Simulation summary

Li3GaO3 (lithium gallium oxide) (space group C222_1) | r2SCAN meta-GGA | calculated density: 3.43 g/cm3 | energy relative to competing phases: 70 meV atom⁻¹ | E_coh per atom: 4.36 eV atom⁻¹
Rb2ThF6 (space group P-62m) | r2SCAN meta-GGA | formation energy: -3.89 eV atom⁻¹
N5O9P5Pb3Zn (space group P1) | a hybrid's calculation of manganese's light (HSE06 ΔSCF on r2SCAN+U's structure, scaled to measurement) | luminescence energy of divalent manganese: 2.04 eV
GaSe with Zn impurities at 10^16.9 cm⁻³, grown at 900 °C under conditions corresponding to 0.75 on a scale from anion-poor (0) to anion-rich (1) | r2SCAN | log10 of the p-type carrier density in 1/cm³: 16.53 | log10 of the solubility limit in cm⁻³: 18.83 | dopant supersaturation: -0.645 eV